First-principles data

FeSbTe in P2_1/c, +1.5% uniaxial strain parallel to [100] by PET-OMAD-S (machine-learned potential) => volume 20 A^3/atom
AlB4NP4 in R3m, under an applied pressure of 10 GPa by HSE => volume 11 A^3/atom
barium cobalt gold nitride (Ba2CoAuN) in P4/mmm, (001) plane strained biaxially by -0.5% by PET-OMat-S (machine-learned potential) => volume 24 A^3/atom
La2Pt2Ag intermetallic in Cmmm by MACE-MPA-0 (machine-learned potential) => volume 25 A^3/atom
ordered PbS0.625Se0.375 in C2/m, C2/m ordering, 46% unlike pairs by GGA-PBEsol => volume 27 A^3/atom
Ba3Ni intermetallic in Cmmm by GGA-PBEsol => volume 45 A^3/atom
niobium cobalt silicide (Nb2CoSi3) in Cmmm by PET-OMat-S (machine-learned potential) => volume 14 A^3/atom
Au2CuIn intermetallic in P4/mmm by GGA-PBEsol => volume 17 A^3/atom
double perovskite Cs2NaYBr6, (001) plane strained biaxially by +1.6% by rSCAN => volume 37 A^3/atom; vs observed: unstrained Cs2NaYBr6 (Fm-3m): volume 36.12 Å³/atom (diffraction)
hafnium zirconium niobium oxide (HfZr2NbO8) in I4/mmm by MACE-MPA-0 (machine-learned potential) => volume 11 A^3/atom
rhombohedral BaTiO3 in R3m by r²SCAN => volume 13 A^3/atom; vs observed: volume 12.83 Å³/atom (diffraction)
AsTe in Fm-3m by vdW-DF3-opt2 => volume 26 A^3/atom
ordered Cd0.25Hg0.75S in I-42m by PET-MAD-S 1.6+D3(BJ) (machine-learned potential) => volume 26 A^3/atom
Co3Al intermetallic in P4/mmm by PET-OMat-S (machine-learned potential) => volume 11 A^3/atom
cesium uranium oxide (Cs2UO4) in I4/mmm, (001) plane strained biaxially by +1.5% by PET-OMat-S+D3(BJ) (machine-learned potential) => volume 21 A^3/atom
AgSbTe2 in Cmmm by r²SCAN => volume 28 A^3/atom; vs observed: AgSbTe2 (P4/mmm): volume 27.91 Å³/atom (293 K, diffraction)
Li2MnCl4 in I-42m, +2.4% biaxial strain in the (001) plane by GGA-PBEsol => volume 24 A^3/atom
C7H12Cl6N6O6 in C2, at 3 GPa by vdW-DF-cx => volume 10 A^3/atom; vs observed: C7H12Cl6N6O6 (C2) at ambient pressure: volume 12.30 Å³/atom (295 K, diffraction)
calcium cobalt carbide (Ca3CoC4) in C2/m by r²SCAN => volume 15 A^3/atom
Pd8Pb2Bi intermetallic in C2/m by GGA-PBEsol => volume 17 A^3/atom
SiO2 in P6_322, -2% uniaxial strain parallel to [1-100] by MACE-MPA-0 (machine-learned potential) => volume 16 A^3/atom; vs observed: unstrained SiO2 (P3121): volume 12.58 Å³/atom (diffraction)
Ca5Ga2P4 in Cmce, at 8 GPa by PET-OMat-S (machine-learned potential) => volume 23 A^3/atom
ordered Cd0.75Zn0.25S0.25Te0.25Se0.5 in Amm2 by vdW-DF2 => volume 31 A^3/atom
Cd2Ga2Sn3 in C2/c, P-1 order with 75% unlike pairs by GGA-PBEsol => volume 24 A^3/atom